DFT results

Au3In (Pmmn), (100) surface, 7.1 Å film / GGA-PBE / density of states within about 0.2 eV of the Fermi level 0.480 states/eV per atom
Ag2CO3 (P21/m), (001) surface, 5.0 Å film / HSE06@PBE / ionization potential 6.94 eV
Li$_4$RhH$_4$ (I4/m), Ir at the Rh position, 1 in 4 / GGA-PBE (remark: doubtful: it includes the strain energy of another functional's geometry) / substitution energy 0.00 eV
In$_3$PSb$_2$(11-20) slab (P3m1), 6.7 Å film / GGA-PBEsol / electron affinity 4.52 eV
α-cristobalite silicon dioxide (P4$_1$2$_1$2) / GGA-PBE / lattice constant a 5.084 Å / lattice constant c 7.099 Å / density 2.175 g/cm³ / mean distance to the nearest neighbour 1.626 Å / mean distance from Si to its 4 nearest neighbours 1.626 Å [expt.: a = 4.969, c = 6.926 Å (powder, 303 K, diffraction), density 2.26 g/cm³ (cristobalite, X-ray density, phase in fly ash sintered at 1200 C, X-ray diffraction)]
hexagonal-diamond germanium(0001) slab (P6$_3$/mmc), 13.2 Å film, hydrogen-capped / HSE03 / calculated smallest direct gap 0.618 eV
BiAsS2I2 (Pmc21) / PBE+D3(BJ) / volume 28.4 Å³ per atom
zincite (zinc(II) oxide), (10-10) slab, 14.2 Å film / GGA-PBE / surface energy 0.85 J/m²
InGaPSb(11-20) slab (P3m1), 8.4 Å film / GGA-PBE / ionization potential 4.71 eV
BiSb$_3$Se$_2$Te$_3$S (Cm) / PBE+D3(BJ) / density 6.550 g/cm³ / mean distance to the nearest neighbour 2.868 Å / lattice constant a 19.75 Å / lattice constant b 4.160 Å / lattice constant c 7.149 Å / β of the conventional cell 98.08 °
cobalt distannide (CoSn$_2$) (I4/mcm), Bi at the Sn position, 1 in 16 / GGA-PBE / density of states within about 0.4 eV of the Fermi level 0.551 states/eV per atom
YAuSn, (10-10) film, about 8 Å thick / GGA-PBE / calculated band gap 0.00 eV